DFT results

CrVMoTaC<sub>2</sub> (P4mm, no. 99), +2% uniaxial strain along [110], other dimensions held; r²SCAN; D(E) averaged from about 0.2 eV below to about 0.2 eV above E<sub>F</sub> 0.508 states/eV per atom; strain energy per atom 8.232 meV/atom; uniaxial stress σ (positive in tension) 11.24 GPa
Al<sub>3</sub>Co<sub>2</sub>Sr (P6/mmm, no. 191); PBEsol; incompressibility 100 GPa
Y<sub>2</sub>SSe<sub>2</sub> (Immm, no. 71); HSE06; computed band gap 1.94 eV
Ti3CuZn2 (P4/mmm); PBEsol+SOC (remark: doubtful); net magnetization 0.08 μB/atom
W2CoNi (Pmm2); PBEsol; D(E) averaged from about 0.2 eV below to about 0.2 eV above E<sub>F</sub> 0.678 states/eV per atom; average v<sub>F</sub> 3.966 10⁵ m/s; polycrystalline shear modulus in the Voigt-Reuss-Hill approximation 100.3 GPa; VRH-averaged elastic modulus E 270.6 GPa; ν<sub>H</sub> 0.349; polycrystalline P-wave velocity 5.238 km/s
Mg<sub>5</sub>In (P4/mmm, no. 123); r²SCAN; product of resistivity and electron mean free path along the c direction 10.61 10⁻¹⁶ Ω m²
ordered Rb1.5K0.5O (#115); r²SCAN (remark: without LO-TO splitting); highest-frequency Γ mode without LO–TO splitting 293 cm⁻¹
lonsdaleite elemental silicon, -1% biaxial strain in the (11-20) plane; PET-OMAD-S (machine-learned potential); volume 19.8 Å3/atom; vs experiment: unstrained Si (Fd-3m): volume 20.02 Å³/atom (300 K, diffraction)
SbAlF6 (R-3); PBEsol; elastic tensor component C<sub>33</sub> 58.81 GPa; elastic tensor component C<sub>44</sub> 38.53 GPa; ν<sub>H</sub> 0.006; polycrystalline P-wave velocity 3.439 km/s; transverse elastic wave velocity in the polycrystal 2.425 km/s; Debye temperature from elastic wave velocities 323.0 K
VTi<sub>3</sub>CN<sub>3</sub> (R3m, no. 160); GFN1-xTB (tight binding); volume 8.7 Å3/atom
spinel nickel orthogermanate, +2% biaxial strain in the (001) plane; r2SCAN+rVV10; net magnetization 0.57 μB/atom
ZnCdMgS<sub>3</sub> (P6<sub>3</sub>mc, no. 186); PET-OMAD-S (machine-learned potential); elastic tensor component C<sub>44</sub> 16.74 GPa; ν<sub>H</sub> 0.351; polycrystalline P-wave velocity 4.895 km/s; transverse elastic wave velocity in the polycrystal 2.343 km/s; Debye temperature from elastic wave velocities 279.5 K